Calculated properties

HSE06@PBE run on sellaite (MgF₂), gold substituting for magnesium, substitution level 1/8 finished: computed gap between filled and empty levels = 2.598 eV, net spin moment of the cell = 1 μB, largest spin moment on one atom = 0.654 μB
HSE06@PBE run on galena (PbS) (Fm3̄m), (110) surface plane, 16.7 Å slab finished: electron affinity = 3.49 eV; vs experimental value: PbS (Fm-3m): electron affinity = 4.6 eV (300 K)
PBE+D3(BJ) run on ordered AlSe₀.₅S₀.₅ (R3m), sheet, 3 layers thick finished: cleavage energy = 0.30 J/m²
WC run on Zr₂AlN MAX phase, carbon substituting for nitrogen, substitution level 1/8 (remark: doubtful: it includes the strain energy of another functional's geometry) finished: substitution energy = 2.15 eV
r²SCAN+rVV10 run on AgSb2AlTe5 (P3m1), Sn substituting for Al, 1 in 4 finished: lattice constant a = 4.229 Å, lattice constant c = 17.03 Å, mean distance from the doped site to its 6 nearest neighbours = 3.045 Å, change in volume per atom = 1.513 %
PBEsol+D3(BJ) run on (100) AgInCuSn surface (Pmn2₁), 4.1 Å slab finished: work function = 4.29 eV
r²SCAN run on C (Fd3̄m), substitutional silicon atom, substitution level 1/32 finished: lattice constant a = 3.622 Å, mean distance from the doped site to its 4 nearest neighbours = 1.744 Å, change in volume per atom = 5.057 %
SevenNet-l3i5 (machine-learned potential) run on CeFeSi (P4/nmm) finished: volume = 18.3 Å³ per atom
GGA-PBE run on ordered Cd₀.₅Zn₀.₅O (R3m), phosphorus substituting for oxygen (next to 1 Cd and 3 Zn), doped with 25% phosphorus (remark: doubtful) finished: net spin moment of the cell = 0.171 μB, largest spin moment on one atom = 0.069 μB
RPBE run on Nb₂WCN₂ (P3m1), neutral tungsten vacancy, 24-atom host supercell, chemical potentials taken from the elemental phases (remark: doubtful: it includes the strain energy of another functional's geometry) finished: formation energy = 4.75 eV
rSCAN run on SnGe7 (Amm2), As substituting for Ge (site 2 of 5), 3.57% As (remark: doubtful) finished: density of states within about 0.4 eV of the Fermi level = 0.109 states/eV per atom
GGA-PBEsol run on Pt2Al3 (P-3m1), Cd substituting for Al (11-fold site), under -0.8% of biaxial strain in the (0001) plane, 1 in 27 finished: density of states within about 0.4 eV of the Fermi level = 0.195 states/eV per atom
LAK run on B1 LiCl finished: computed smallest direct gap = 7.829 eV; vs experimental value: band gap = 9.4 eV
PBE+D3(BJ) run on ordered GaSe₀.₅S₀.₅ (R3m) finished: computed smallest direct gap = 1.137 eV
GGA-PBE run on BaAu₂PbO₄ (C2/m) finished: shear modulus (Hill average) = 16.33 GPa, Young's modulus (Hill average) = 44.90 GPa
r²SCAN run on (101̄0) LaY surface (P6₃/mmc), 6.4 Å slab finished: density of states within about 0.2 eV of the Fermi level = 1.549 states/eV per atom